Computed values

* CoPt$_2$NiSi$_4$ (cobalt platinum nickel silicide) (Pm): MACE-MPA-0 (machine-learned potential) Hill shear modulus 77.70 GPa, Hill Young's modulus E$_H$ 204.1 GPa
* Pb2ScTaO6 (Amm2): PBEsol harmonic mean of the directional hole effective masses 0.556 m0, Hill shear modulus 52.89 GPa, Hill Young's modulus E$_H$ 138.3 GPa, Poisson's ratio ν$_H$ in the Hill approximation 0.307, polycrystalline P-wave velocity 4.599 km/s
* Cr2AlB2 (Cmmm): PBEsol V/N 9.3 Å^3/atom
* Au2Ta2P3Cl3 (Amm2): PBEsol electronic DOS in a window of about ±0.2 eV centered on the Fermi energy 0.379 states/eV per atom
* ordered PbZr$_{0.5}$Ti$_{0.5}$O$_3$ (Pmm2), +0.5% (100) biaxial strain: PBEsol strain energy 0.313 meV/atom, mean biaxial stress (tension positive) 0.946 GPa
* InAlO$_3$ (indium aluminum oxide) (R32), +3% strain along the [1$\bar{1}$00] axis, no transverse cell relaxation: HSE06@PBE calculated minimum direct band gap 4.141 eV
* ordered Sn$_{0.25}$Ge$_{0.75}$O$_2$ (C2/m): LDA calculated minimum direct band gap 1.471 eV
* MoO$_2$ (molybdenum oxide) (Fm$\bar{3}$m): MACE-MPA-0 (machine-learned potential) V/N 10.7 Å^3/atom [expt.: MoO2 (P21/c): volume = 10.96 Å³/atom (diffraction)]
* ordered In$_{0.25}$Ga$_{0.25}$Al$_{0.5}$Sb (Pmm2), at a pressure of 4 GPa: PBE m$_e$* 0.14 m0
* Na3AlCSe (Ima2): MACE-MPA-0 (machine-learned potential) V/N 20.4 Å^3/atom
* CaGe2 (R-3m), on the lattice of CaSi2: PBE+D3(BJ) density of states at the Fermi level 0.152 states/eV per atom
* HfZr2TiO8 (P-42m), +1.5% biaxial strain in the (001) plane, other dimensions held: PBE (remark: doubtful) m$_e$* 2.06 m0
* ordered In$_{1.5}$Al$_{0.5}$BN$_3$ (Cm), at a pressure of 2.5 GPa: r2SCAN a-axis lattice constant 12.02 Å, lattice constant b 3.138 Å, c-axis lattice parameter 7.215 Å, mass per unit volume 6.011 g/cm3, mean NN distance 1.735 Å
* La$_3$YC (lanthanum yttrium carbide) (Pm$\bar{3}$m): PBE electronic DOS in a window of about ±0.2 eV centered on the Fermi energy 1.599 states/eV per atom
* ordered Hf$_{0.5}$Ti$_{0.5}$Se$_2$ (P$\bar{4}$m2): PBE (remark: doubtful: the gap is so narrow that the bands may be crossed or inverted) calculated energy gap 0.02 eV
* GaCu$_2$ intermetallic (I4/mmm): PET-MAD-S 1.6 (machine-learned potential) (remark: without LO-TO splitting) highest optical phonon frequency at Γ 204 1/cm
* CsCl-type MgPd (Pm-3m): LAK (remark: doubtful) Fermi velocity averaged over the Fermi surface 6.402 10⁵ m/s
* CoAgAl2 (P4/mmm), +1% uniaxial strain along [001]: r2SCAN minimum optical phonon frequency ω$_{min}$ at the Γ point (imaginary modes negative) 88.73 1/cm
* Sr$_2$BiNbO$_6$ (strontium bismuth niobium oxide) (P4/mmm): RPBE (remark: doubtful: it includes the strain energy of another functional's geometry) E$_{form}$ -2.09 eV/atom
* ordered GeS$_{0.25}$Te$_{0.75}$ (Pm), +2.25% biaxial strain parallel to (001), zero out-of-plane strain: rev-vdW-DF2 strain energy 8.253 meV/atom, mean biaxial stress (tension positive) 2.074 GPa
* La2LuAlO6 (R-3), -1.5% biaxial strain in the (0001) plane: PET-OMat-S (machine-learned potential) V/N 12.7 Å^3/atom
* B$_6$N$_5$Sb (Cm): HSE06 calculated energy gap 0.00 eV
* ZrGe$_2$SiO$_8$ (C2/m): PBEsol mass per unit volume 5.564 g/cm3, mean NN distance 1.849 Å, a-axis lattice constant 8.776 Å, lattice constant b 5.952 Å, c-axis lattice parameter 4.488 Å, interaxial angle β in the conventional cell 91.97 °
* Ba$_2$TiVS$_6$ (barium titanium vanadium sulfide) (P$\bar{3}$m1): PBEsol (remark: doubtful) electronic DOS in a window of about ±0.2 eV centered on the Fermi energy 0.334 states/eV per atom